Calculated properties

Crystal  Symmetry  Case  Functional  Minimum direct G0W0 band gap (r2SCAN starting point) [eV]  Offset of the smallest direct gap above the band gap in G0W0 starting from r2SCAN [eV]  measured
Si2O3Cl2  R-3, No. 148  start: r²SCAN  G0W0@r²SCAN  9.64  0.12  -
LuWO4Cl  P-1  -  G0W0@r²SCAN  6.45  0.16  -
BiMg2KTe  Pnma, No. 62  start: r²SCAN  G0W0@r²SCAN  1.97  0.00  -
AlGa3As4  I-42m, No. 121  start: r²SCAN  G0W0@r²SCAN  1.84  0.00  Ga0.75Al0.25As (alloy, F-43m): band gap 1.81 eV (film, 300 K, direct, reflectivity)
Li6Be2O5  C2  -  G0W0@r²SCAN  8.69  0.04  -
NbLu3O7  C222_1, No. 20  start: r²SCAN  G0W0@r²SCAN  4.99  0.24  NbLu3O7 (alloy, Fm-3m): band gap 3.8 eV (absorption edge in optical transmission)
Mg7H12F2  P2_1/c, No. 14  start: r²SCAN  G0W0@r²SCAN  7.54  0.35  -
PdSe2O5  C2/c, No. 15  -  G0W0@r²SCAN  2.97  0.00  -
Ga2Y2SrO7  I4/mmm, No. 139  start: r²SCAN  G0W0@r²SCAN  3.89  0.17  -
LaLi6Sb2As  R3m, No. 160  start: r²SCAN  G0W0@r²SCAN  1.57  0.69  -
GeSi9  I-4, No. 82  start: r²SCAN  G0W0@r²SCAN  1.96  0.70  -
α-SnS  Pnma, No. 62  start: r²SCAN  G0W0@r²SCAN  1.69  0.31  smallest direct gap 1.28 eV (orthorhombic puckered-layer (Pmcn), 300 K, polarized reflection/transmission)
Ca2BiI  R-3m  start: r²SCAN  G0W0@r²SCAN  1.98  0.00  -